{"formula": "Ba2IrCu", "sg": "R3m", "case": "at 1 GPa", "xc": "DFT (PBEsol)", "DOS within ~0.2 eV of EF [states/eV per atom]": 0.419, "average Fermi velocity [10⁵ m/s]": 2.822}
{"formula": "InGaTe₂", "sg": "R3m, #160", "xc": "RS-DDH+SOC", "calculated Eg (direct) [eV]": 0.926}
{"formula": "NaZnCl₃", "sg": "Cmc2₁, #36", "xc": "r²SCAN+D3(BJ)", "electron effective mass m* [m0]": 0.45}
{"formula": "Cs₂SnCl₃Br", "sg": "I4mm, #107", "xc": "GAM", "electron effective mass m* [m0]": 0.30}
{"formula": "Ag₄Al", "sg": "C2/m, #12", "xc": "PET-MAD-S 1.6 (machine-learned potential)", "isotropic shear modulus μ (Hill approximation) [GPa]": 16.70, "E_VRH [GPa]": 46.87, "Poisson's ratio (Voigt–Reuss–Hill average)": 0.403, "polycrystalline P-wave velocity [km s⁻¹]": 3.380, "polycrystalline shear wave velocity [km s⁻¹]": 1.362, "elastic Debye temperature θD [K]": 178.9}
{"formula": "Sc₂Ga₂AlAs₅", "sg": "I-4m2, #119", "xc": "HISS", "atomic volume [A^3/atom]": 25}
{"formula": "Mo₆CuAl", "sg": "Pm-3, #200", "xc": "DFT-LDA", "remark": "doubtful", "DOS within ~0.2 eV of EF [states/eV per atom]": 0.613}
{"formula": "SrSi2-type BaSi₂", "xc": "DFT (PBEsol)", "remark": "without LO-TO splitting", "ω_max(Γ) [1/cm]": 369, "measured": "BaSi2 (orthorhombic, Pnma): highest zone-centre phonon = 486 cm⁻¹ (film, Raman microscopy)"}
{"formula": "Ta2Nb2AsN3", "sg": "Pmm2", "case": "-0.8% biaxial strain in the (001) plane", "xc": "HSE06 hybrid DFT", "calculated Eg (direct) [eV]": 0.882, "energy relative to the unstrained structure [meV per atom]": 3.159, "half-trace of the in-plane stress tensor (compression negative) [GPa]": -5.226}
{"formula": "orthorhombic MgGeN2", "sg": "Pna21", "xc": "DFT (PBEsol)", "average ε∞": 5.056, "mean long-wavelength refractive index": 2.248}
{"formula": "Ga₂AlB₃N₂Sb₄", "sg": "Cm, #8", "case": "in the unit cell of Ga₂AlB₃N₂As₄", "xc": "DFT (PBEsol)", "remark": "without LO-TO splitting", "ω_max(Γ) [1/cm]": 1102}
{"formula": "AgCuV₂O₄", "sg": "P-6m2, #187", "xc": "HSE03", "remark": "doubtful: it relaxed to a cell whose proportions differ from the given one's by over 8%", "largest local magnetic moment (spin contribution) [Bohr magnetons]": 1.675}
{"formula": "LaAgZnSb₂", "sg": "P3m1, #156", "xc": "MS2", "remark": "doubtful: it includes the strain energy of another functional's geometry", "ΔEf [eV atom⁻¹]": -0.5}
{"formula": "CdBe₃S₃Se", "sg": "Pmm2, #25", "xc": "SevenNet-l3i5+D3(BJ) (machine-learned potential)", "remark": "without LO-TO splitting", "ω_max(Γ) [1/cm]": 621}
{"formula": "Ba₂Al", "sg": "I4/mmm, #139", "xc": "DFT (PBEsol)", "(ρλ)_avg over directions [10⁻¹⁶ Ω m²]": 22.95, "resistivity–mean free path product in the basal plane [10⁻¹⁶ Ω m²]": 18.21, "c-axis resistivity scaling figure of merit (ρ0λ) [10⁻¹⁶ Ω m²]": 47.79, "Poisson's ratio (Voigt–Reuss–Hill average)": 0.192, "polycrystalline P-wave velocity [km s⁻¹]": 2.736, "polycrystalline shear wave velocity [km s⁻¹]": 1.690}
{"formula": "HgCd3Te4", "sg": "Amm2", "xc": "HSE06 hybrid DFT", "calculated Eg (direct) [eV]": 0.973, "measured": "Cd0.75Hg0.25Te (alloy, F-43m): optical gap = 1.03 eV (film, electrodeposited, annealed at 300 C, optical absorption)"}